formula & space group & system & method & remark & result & experimental value \\
\hline
CoNi4Al5 & P4/m & (1 1 0) surface, 9.1 Å thick layer & MACE-MPA-0 (machine-learned potential) & - & surface energy σ 2.19 J/m^2 & - \\
tantalum disulfide (TaS2) & - & 2D sheet & r2SCAN & - & work function φ 6.04 eV & - \\
2H-zinc sulfide & - & (11-20) surface, 5.8 Å thick layer & vdW-DF2 & - & calculated smallest valence-to-conduction band gap at the same k-point 2.475 eV & bulk ZnS (P63mc): band gap 3.87 eV \\
GeSn3Si2N8 & Pm & - & PBE & - & volume per atom 14.1 Å³/atom & - \\
strontium hydride bromide (SrHBr) & P4/nmm & sulfur replacing bromine, 1 of 16 replaced & r2SCAN & - & ΔE_sub 2.49 eV & - \\
K2ReI4Cl2 & I4/mmm & - & r2SCAN & doubtful: it includes the strain energy of another functional's geometry & energy of mixing ΔE_mix (reference states: K2ReI6 and K2ReCl6, both in space group Fm-3m) 10.08 meV per atom & - \\
fluorite-type PtGa2 & - & gold replacing platinum, 1 of 8 replaced & PBEsol & doubtful & ΔE_sub 0.92 eV & - \\
Ge3Sn3N8 & C2 & - & r2SCAN & - & CBM effective mass 0.15 m_0 & - \\
B2 HfRu & Pm-3m & (110) surface, 11.3 Å film & LDA & - & work function φ 4.60 eV & - \\
GaAlP2 & R3m & (11-20) surface, 7.7 Å thick layer & RPBE+D3+SOC & - & electron affinity 4.18 eV & - \\
rhombohedral Bi2Se3 & R-3m & sheet, 2 layers & PBEsol+D3(BJ) & - & ionization potential 5.52 eV & - \\
Fe2CoMn2 & I4mm & neutral manganese vacancy (next to 8 Fe), 25-atom supercell & PBEsol & - & average displacement of first-nearest-neighbor atoms away from the defect site -0.061 Å; largest host-atom relaxation distance 0.072 Å & - \\
NaI & - & (110) film, about 11 Å thick, with Rb for the outermost Na & PBEsol & - & average nearest-neighbor distance 3.201 Å; thickness t measured between outermost atomic centres 9.828 Å; separation between a replacement atom and the closest atom in the rest of the thin film 3.220 Å & - \\
CdBiO2Br & P21/m & - & PBEsol & - & volume per atom 19.9 Å³/atom & - \\
PbBi & - & (001) film, about 13 Å thick, with Cd for the outermost Pb & PBEsol & - & calculated band gap E_g 0.00 eV & - \\
half-Heusler NbCoSb & - & - & PBEsol & - & lattice parameter a 5.899 Å & a = 5.896 Å (half-Heusler, polycrystal, hot pressed at 1100 C, trace Nb3Sb, X-ray diffraction) \\
dicopper tin trisulfide (Cu2SnS3) & Cc & (0 1 0) surface, 5.8 Å thick layer & HSEsol & - & calculated band gap E_g 0.87 eV & - \\
M'-yttrium tantalate & - & (0 1 0) surface, 10.8 Å thick layer & vdW-DF2 & - & electron affinity 3.66 eV & - \\
Zn3Ga2GeO8 & Cm & - & SevenNet-0 (machine-learned potential) & - & Debye temperature from elastic wave velocities 434.9 K & - \\
LaSbTe & P4/nmm & (100) surface, 6.5 Å film & PBEsol & - & average nearest-neighbor distance 3.110 Å; film thickness t from the outermost nuclear positions 4.402 Å; shortest interatomic contact 3.048 Å & - \\
orthorhombic germanium selenide & - & - & PET-OMat-S (machine-learned potential) & doubtful: it includes the strain energy of another functional's geometry & formation energy per atom -0.22 eV/atom & formation enthalpy -50.3 kJ/mol (298.15 K) \\
Hf2ZrC3 & Immm & - & PBEsol & - & ρ 10.82 g/cc; average nearest-neighbor distance 2.305 Å; lattice parameter a 3.273 Å; unit-cell edge length b 4.625 Å; length of lattice vector c 9.816 Å; mean bond length at the Zr site for 6-fold coordination 2.322 Å & - \\
Pb3Ge2Si & P3m1 & (11-20) surface, 6.8 Å thick layer & PET-OMAD-S (machine-learned potential) & - & surface energy σ 0.51 J/m^2 & - \\
CuSnO2 & P4mm & 2D sheet, 3 layers thick & PBEsol+D3 & doubtful & DOS within ~0.2 eV of E_F 0.359 states/eV per atom & - \\